DFT results

crystal; space group; experimental value; functional; volume [Å³/atom]
monoclinic SrFe₄Cm₃O₁₂; Pm, no. 6; -; r²SCAN+U; 11.8
monoclinic Ir₃LaP₂; C2/m, no. 12; -; DFT-r2SCAN; 16.5
triclinic Zn₄Pb₂Ba₄B₁₄O₃₁; P1, no. 1; -; DFT-r2SCAN; 12.4
tetragonal Cs₂SbBr₅; I4mm, no. 107; -; r²SCAN+rVV10; 39.1
hexagonal LuK₃Si₂O₇; P6₃/mmc, no. 194; volume = 15.09 Å³/atom (diffraction); DFT-r2SCAN; 15.2
BiMgFeO5; P21/c; -; r²SCAN+U; 13.4
triclinic C₆H₁₄Cl₄N₂Pd; P1̄, no. 2; volume = 10.79 Å³/atom (293 K, diffraction); r²SCAN+rVV10; 10.3
monoclinic Cd₅HgBr₁₂; C2/m, no. 12; -; r²SCAN+rVV10; 28.8
tetragonal CuMgSi₂P₄; I4̄, no. 82; -; DFT-r2SCAN; 19.3
CaPdZnGa2; I-4m2; -; DFT-r2SCAN; 18.8
orthorhombic AlZn₂ZrHf; Amm2, no. 38; -; DFT-r2SCAN; 17.5
orthorhombic Nd(HSeO₃)(SeO₃)·2H₂O; P2₁2₁2₁, no. 19; NdH5Se2O8 (P21/c): volume = 12.20 Å³/atom (293 K, diffraction); r²SCAN+rVV10; 11.9